DFT results

formula	symmetry	theory	calculated least direct gap [eV]	experimental value
francisite (BiCu3O2(SeO3)2Cl)	-	HSE06+D3	3.41	-
orthorhombic Na2Ga2GeS6	Fdd2	HSEsol	3.88	band gap = 3.29 eV (orthorhombic)
rock-salt PbSe	Fm-3m	BLYP	0.69	smallest direct gap = 0.29 eV (rocksalt, 300 K, direct)
orthorhombic NaSc(SeO3)2	Pnma	r2SCAN0	6.56	optical gap = 5.5 eV (298 K, UV-vis diffuse reflectance)